Simulation summary

Calculations on FeCo₈ (I4/mmm) (+2% uniaxial strain along [110], other dimensions held) with SevenNet-l3i5 (machine-learned potential) yield a ΔE vs. the undeformed cell of 2.497 meV per atom and an axial stress under uniaxial loading (tensile positive) of 3.766 GPa.

With PBEsol, we obtain for Mn₃Ga (Fm3̄m) (remark: not the ground state) a total magnetic moment per atom of 0.72 Bohr magnetons per atom. As measured, Mn3Ga (cubic D0_3, Fm-3m) has a saturation moment per atom of 0.133 μB (film, 300 K, on V-buffered MgO, possible atomic disorder).

Calculations on Hf₄N₃ (C2/m) (-3% biaxial strain in the (001) plane) with r²SCAN yield a length of lattice vector a of 10.34 angstrom, a b lattice parameter of 3.107 angstrom, a c lattice constant of 5.639 angstrom, a density of 14.08 g/cc, an average nearest-neighbor distance of 2.204 angstrom and a shortest N–neighbor distance in the first coordination shell of 2.198 angstrom.

Calculations on AuAlSTe (I2₁2₁2₁) with LDA yield a computed band gap Eg of 0.19 eV.

With CHGNet 0.3.0 (machine-learned potential), we obtain for Sb2RuFeO6 (Cm) (-3% uniaxial strain along [100]) (remark: doubtful: it relaxed to a cell whose proportions differ from the given one's by over 8%) a ΔE vs. the undeformed cell of 2.191 meV per atom and an axial stress under uniaxial loading (tensile positive) of -1.536 GPa.

With HSE06+D3, we obtain for W₃S₂Se₄ (P3m1) a CBM effective mass of 0.36 m₀.

With HLE16, we obtain for Ba₃As₂S₈ (P3̄m1) (+1.5% biaxial strain in the (0001) plane) a median photon energy hν for optical transitions of 6.497 eV.

Calculations on Ca₄N₂Se (Cmcm) with SevenNet-0 (machine-learned potential) (remark: without LO-TO splitting) yield a highest phonon wavenumber at q = 0 (without LO–TO splitting) of 446 cm-1.

With MACE-MPA-0 (machine-learned potential), we obtain for CuTlSe2 (P-4m2) a cell volume per atom of 26.6 Å³/atom. As measured, CuTlSe2 (I-42d) has a volume of 24.81 Å³/atom (diffraction).

With PBEsol, we obtain for NiPtBi₃ (P2₁/m) a computed band gap Eg of 0.00 eV.

With r²SCAN, we obtain for Fe₃Tl₂B₂ (Cmmm) a total magnetic moment per atom of 0.84 Bohr magnetons per atom.

Calculations on La₆O₆SeS₂ (P3̄1m) (on the lattice of Yb6O6SeS2) with HSE06 yield a computed band gap Eg of 3.94 eV.